First-principles data

* α-Ti in P63/mmc: GGA-PBEsol near-Fermi-level density of states (DOS, window half-width ≈ 0.2 eV) 1.128 states/eV per atom, average Fermi velocity 2.705 10⁵ m/s, orientationally averaged unscreened plasma frequency 3.951 eV, basal-plane Drude plasma energy ħω_p 3.916 eV, ħω_p,c 4.020 eV, ρ$_{0λ}$ averaged over transport directions 11.28 10⁻¹⁶ Ω m² [observed: plasma energy 2.52 eV (Drude fit by eye to infrared optical constants)]
* CuAgBa2Sb2 in P-6m2, hexagonal, at the lattice parameters of Ba2AgCuAs2: r²SCAN near-Fermi-level density of states (DOS, window half-width ≈ 0.2 eV) 0.101 states/eV per atom
* Ca$_2$La$_4$Ge$_2$ON in I4/mmm: r²SCAN near-Fermi-level density of states (DOS, window half-width ≈ 0.2 eV) 0.626 states/eV per atom
* LaCuGe$_3$ in I4mm: GGA-PBEsol near-Fermi-level density of states (DOS, window half-width ≈ 0.2 eV) 0.356 states/eV per atom, orientationally averaged unscreened plasma frequency 5.692 eV, basal-plane Drude plasma energy ħω_p 6.673 eV, ħω_p,c 2.853 eV, ρ$_{0λ}$ averaged over transport directions 13.40 10⁻¹⁶ Ω m², product of resistivity and electron mean free path in the ab plane 10.04 10⁻¹⁶ Ω m²
* MnAg$_2$AuS$_4$ in I-42m, (001) biaxial strain, ε = -0.5%: DFT-LDA near-Fermi-level density of states (DOS, window half-width ≈ 0.2 eV) 0.479 states/eV per atom, spin polarization near the Fermi level 63.54 %, maximum local spin moment 2.241 μ_B
* LaCuO in P4/nmm, cell parameters taken from LaAuO: r²SCAN near-Fermi-level density of states (DOS, window half-width ≈ 0.2 eV) 0.216 states/eV per atom
* Cu$_8$Ag in I4/mmm: optPBE-vdW near-Fermi-level density of states (DOS, window half-width ≈ 0.2 eV) 0.301 states/eV per atom
* Ti$_2$AlAg in P4/mmm: GGA-PBEsol near-Fermi-level density of states (DOS, window half-width ≈ 0.2 eV) 1.194 states/eV per atom, average Fermi velocity 3.021 10⁵ m/s, shear modulus (VRH average) 31.53 GPa, VRH Young's modulus 87.25 GPa, elastic stiffness constant C$_{11}$ 149.2 GPa, elastic stiffness constant C$_{12}$ 106.5 GPa
* In$_3$Ga$_2$AsBi$_4$ in Imm2: HSE near-Fermi-level density of states (DOS, window half-width ≈ 0.2 eV) 0.036 states/eV per atom
* SrMg$_2$Cu in R3m, cell parameters taken from SrMg$_2$Pt: GGA-PBEsol near-Fermi-level density of states (DOS, window half-width ≈ 0.2 eV) 0.650 states/eV per atom, average Fermi velocity 5.504 10⁵ m/s, orientationally averaged unscreened plasma frequency 5.208 eV, basal-plane Drude plasma energy ħω_p 5.743 eV, ħω_p,c 3.925 eV, ρ$_{0λ}$ averaged over transport directions 12.22 10⁻¹⁶ Ω m²
* Nb2W2CN in I-4m2: TPSS near-Fermi-level density of states (DOS, window half-width ≈ 0.2 eV) 0.394 states/eV per atom
* Au$_2$Cu in P4/nmm: r²SCAN near-Fermi-level density of states (DOS, window half-width ≈ 0.2 eV) 0.282 states/eV per atom
* W3Nb in Ama2: HSE (remark: doubtful) near-Fermi-level density of states (DOS, window half-width ≈ 0.2 eV) 0.575 states/eV per atom
* TaNi$_2$ in P6/mmm, cell parameters taken from MoNi$_2$: AM05 near-Fermi-level density of states (DOS, window half-width ≈ 0.2 eV) 1.124 states/eV per atom, average Fermi velocity 3.742 10⁵ m/s, maximum local spin moment 0.000 μ_B
* Sr2MoWO6 in P-1: GGA-PBEsol near-Fermi-level density of states (DOS, window half-width ≈ 0.2 eV) 0.378 states/eV per atom
* RuIrNi$_2$Al$_4$ in Pmm2: MS-B86bl near-Fermi-level density of states (DOS, window half-width ≈ 0.2 eV) 0.429 states/eV per atom
* Hf$_3$ZrCN$_3$ in Immm: HSE near-Fermi-level density of states (DOS, window half-width ≈ 0.2 eV) 0.221 states/eV per atom
* In$_3$As$_2$ in R-3m: GGA-PBEsol near-Fermi-level density of states (DOS, window half-width ≈ 0.2 eV) 0.351 states/eV per atom
* Cs$_2$RhClBr$_5$ in I4mm: GGA-PBEsol near-Fermi-level density of states (DOS, window half-width ≈ 0.2 eV) 0.997 states/eV per atom, spin polarization near the Fermi level -57.22 %, shear modulus (VRH average) 5.33 GPa, VRH Young's modulus 13.95 GPa, elastic stiffness constant C$_{11}$ 21.55 GPa, elastic stiffness constant C$_{12}$ 4.19 GPa
* La2Ga2AlAs5 in I-4m2: GGA-PBEsol near-Fermi-level density of states (DOS, window half-width ≈ 0.2 eV) 0.160 states/eV per atom
* Sc$_2$Y in I4/mmm: r²SCAN near-Fermi-level density of states (DOS, window half-width ≈ 0.2 eV) 1.912 states/eV per atom, average Fermi velocity 2.178 10⁵ m/s, shear modulus (VRH average) 11.73 GPa, VRH Young's modulus 32.43 GPa, elastic stiffness constant C$_{11}$ 73.38 GPa, elastic stiffness constant C$_{12}$ 18.07 GPa
* Ag$_2$Cu in P6$_3$/mmc, cell parameters taken from Pt$_2$Cu: HSE near-Fermi-level density of states (DOS, window half-width ≈ 0.2 eV) 0.214 states/eV per atom
* CuAl$_5$ in C2/m: DFT-LDA near-Fermi-level density of states (DOS, window half-width ≈ 0.2 eV) 0.369 states/eV per atom
* Au$_3$In in Pm-3m, cell parameters taken from Pd$_3$In: mBEEF near-Fermi-level density of states (DOS, window half-width ≈ 0.2 eV) 0.270 states/eV per atom, average Fermi velocity 12.96 10⁵ m/s